First-principles data

rhombohedral TiMgCl6 (space group #148) by evGW0@r2SCAN => computed energy gap 4.50 eV
monoclinic C2H12N12O4 (space group #15) by LDA => CBM effective mass 7.18 m0
tetragonal Mo5WTa2 (space group #139) by MS-PBEl => atomic volume 16.1 A^3/atom
rhombohedral BiIn2Cu (space group #160), under an applied pressure of 3 GPa by MACE-MPA-0 (machine-learned potential) => atomic volume 24.0 A^3/atom
orthorhombic Sr3SiO (space group #74), under biaxial strain of +0.5% in the (100) plane by PBEsol => E_strained − E_unstrained 0.420 meV/atom, mean in-plane normal stress in the tension-positive convention 0.577 GPa
rhombohedral LiH3N3C3Se3Cl (space group #160) by HSE06 (remark: doubtful) => CBM effective mass 1.44 m0
anti-Ruddlesden–Popper Bi2Ca4O, +4.5% (100) biaxial strain, out-of-plane dimension fixed by AM05 => hole effective mass mh* harmonically averaged over directions 0.145 m0
hexagonal MoP (space group #194), under biaxial strain of +2% in the (0001) plane by PBEsol => atomic volume 14.5 A^3/atom; vs experiment: unstrained MoP (P-6m2): volume = 14.35 Å³/atom (diffraction)
rhombohedral SrBa4Te5 (space group #166) by HSE06 => computed Eg (direct) 2.823 eV
trigonal Ge3SSe2Te3 (space group #156) by HSEsol => near-Fermi-level density of states (DOS, window half-width ≈ 0.2 eV) 0.463 states/eV per atom
cubic CoRb3H6 (space group #225), under an applied pressure of 3 GPa by HSE06 => lowest photon energy hν with α ≥ 10 μm⁻¹ 6.118 eV, reflectance R at λ = 589 nm 8.243 %, index of refraction n for 589 nm light 1.806, imaginary refractive index (589 nm) 0.000, index of refraction n for 193 nm light 3.061, imaginary refractive index (193 nm) 0.450
α-quartz GeO2, uniaxial strain ε = -3% along [0001] by rigid-ion Morse (force field) => atomic volume 16.1 A^3/atom; vs experiment: unstrained GeO2 (P3221): volume = 13.53 Å³/atom (diffraction)